AgBiCl$_6$Cs$_2$ double perovskite (Fm-3m) by r2SCAN-L => cell parameter a 10.811 Å [experimental value: a = 10.793 Å (cubic double perovskite, single crystal, 298 K, single-crystal X-ray diffraction)]
CNb$_2$Sn MAX phase (P6$_3$/mmc) by SCAN => cell parameter a 3.266 Å, cell parameter along the c axis 13.663 Å [experimental value: a = 3.241, c = 13.802 Å]
α-NbO2 (I41/a) by r2SCAN meta-GGA => cell parameter a 13.721 Å, cell parameter along the c axis 5.988 Å [experimental value: a = 13.7, c = 5.99 Å (powder neutron diffraction)]
rhombohedral C$_2$MgNa$_2$O$_6$ (R-3) by r2SCAN+D3 => cell parameter a 4.911 Å, cell parameter along the c axis 16.118 Å [experimental value: a = 4.96, c = 16.53 Å]